When FrAu2CuTe2 (space group C2/m) is calculated with r2SCAN, the mass density is 7.322 g/cc, the mean nearest-neighbour distance is 2.828 Å, the unit-cell parameter a is 7.378 Å, the lattice parameter b is 7.655 Å, the lattice constant c is 8.277 Å and the conventional-cell β is 114.8 deg.

When Ca2SnSe3 (space group P-3m1) is calculated with HSE06, the unit-cell parameter a is 4.225 Å, the lattice constant c is 10.44 Å, the mass density is 4.486 g/cc, the mean nearest-neighbour distance is 2.987 Å and the mean bond length at the Se site for 6-fold coordination is 2.996 Å.

We ran PET-OMat-S (machine-learned potential) on NiPdSi4 (space group P4/mmm) and found that its highest Γ-point phonon frequency of the simulation cell is 352.6 cm-1.

When NiB (space group P21/m) is calculated with PBEsol, the mean atomic volume is 8 Å^3/atom. In the lab, NiB (Cmcm) shows a volume of 8.02 Å³/atom (diffraction).

We ran MACE-MPA-0 (machine-learned potential) on LaIn2Ge2 (space group P-3m1) and found that its compression modulus is 55 GPa.

We ran PBEsol on Mg5ZnTe6 (space group P-31m) and found that its mean atomic volume is 25 Å^3/atom.

When ordered Sc0.25Ga0.25Al0.5N (space group P3m1) (uniaxial [0001] strain of -1.5%) is calculated with PBEsol, the mean atomic volume is 12 Å^3/atom.

When SrCaRh2Zn (space group Imm2) is calculated with PET-OMat-S (machine-learned potential), the mean atomic volume is 22 Å^3/atom.

When ordered InP0.75As0.25 (space group P3m1) (uniaxial [0001] strain of +2.4%) is calculated with PET-MAD-S 1.6 (machine-learned potential) (remark: without LO-TO splitting), the highest-frequency Γ mode without LO–TO splitting is 322 cm-1.

When BaSrSi (space group F-43m) is calculated with r2SCAN (remark: doubtful), the hole effective mass (harmonic mean over directions) is 0.669 m_e.

We ran PET-OMat-S (machine-learned potential) on ordered Mg0.25Hg0.5Zn0.25Te (space group P3m1) (remark: without LO-TO splitting) and found that its highest-frequency Γ mode without LO–TO splitting is 248 cm-1.

When ScNb2Al4 (space group I4/mmm) is calculated with SevenNet-0 (machine-learned potential), the mean atomic volume is 18 Å^3/atom.

We ran optB88-vdW on ordered LiMg0.5Hg0.5N (space group R3m) and found that its mean atomic volume is 12 Å^3/atom.

When ZrScFePd (space group I4/mmm) is calculated with r2SCAN+SOC, the magnetization M is 0.2 μ_B/atom.

We ran PBEsol on Nb2GaP (space group R-3m) and found that its elastic Debye temperature θ_D is 390.0 K.

We ran PET-OMat-S (machine-learned potential) on CoAu2CuSn2 (space group Immm) (uniaxial [100] strain of +1.5%) (remark: not the ground state) and found that its strain-induced change in total energy is 0.756 meV atom⁻¹ and its axial stress under uniaxial loading (tensile positive) is 0.881 GPa.

We ran r2SCAN on ordered ZnSe0.25Te0.75 (space group I-42m) and found that its hole effective mass (harmonic mean over directions) is 0.239 m_e.

When ordered Sn0.5Ge0.5O (space group P4/nmm) (uniaxial ε_[100] = +2%, ε_⊥ = 0) is calculated with HSE06, the computed band-gap energy is 1.4 eV.

When KCaSb (space group P4/nmm) is calculated with PBEsol, the elastic Debye temperature θ_D is 181.8 K.

We ran PBEsol on SrPb2Bi (space group P4/mmm) (remark: without LO-TO splitting) and found that its highest-frequency Γ mode without LO–TO splitting is 126 cm-1.

We ran HSE06 on ordered ScTa0.5Nb0.5O4 (space group P-1) and found that its mass density is 5.758 g/cc, its mean nearest-neighbour distance is 1.982 Å, its unit-cell parameter a is 4.771 Å, its lattice parameter b is 5.671 Å, its lattice constant c is 5.695 Å and its mean bond length at the Ta site for 6-fold coordination is 1.985 Å.

When Ba3SeO6 (space group R-3) is calculated with PBEsol, the compression modulus is 106 GPa.

When ScPdNiIn (space group F-43m) is calculated with LDA (remark: without LO-TO splitting), the highest-frequency Γ mode without LO–TO splitting is 233 cm-1.

We ran BLYP on Ba2Ag3In (space group Cm) and found that its electronic density of states near the Fermi level (within about 0.2 eV) is 0.632 states/eV per atom.

We ran BEEF-vdW on ordered In0.75Ga0.25P (space group P-43m) and found that its mean atomic volume is 25 Å^3/atom.

When Na3LuCl6 (space group R3) is calculated with HSE06+BSE (remark: doubtful), the binding energy E_bind of the lowest momentum-direct exciton is 1.954 eV, the lowest bright exciton energy is 5.009 eV and the refractive index n at 589 nm with electron-hole interaction is 1.786.

We ran HSE06 on LaSi2 (space group P6/mmm) and found that its computed band-gap energy is 0.0 eV. Measurements on LaSi2 (tetragonal, I41/amd) find a band gap of 0 eV (a metal, no gap).

When Ag2CuAl3 (space group Pm) is calculated with r2SCAN+D3(BJ)-ATM, the mean atomic volume is 15 Å^3/atom.

We ran r2SCAN on ZrRhAuZn (space group I-4m2) (remark: doubtful) and found that its ρ(300 K) is 40 uOhm cm.

We ran PET-OMat-S (machine-learned potential) on Be3CdS4 (space group P-43m) and found that its mean atomic volume is 17 Å^3/atom.

We ran vdW-DF-C09 on ZnCdP4 (space group Pc) (remark: doubtful) and found that its hole effective mass (harmonic mean over directions) is 0.577 m_e.

We ran r2SCAN+rVV10 on β-V2N (space group P-31m) and found that its electronic density of states near the Fermi level (within about 0.4 eV) is 0.575 states/eV per atom.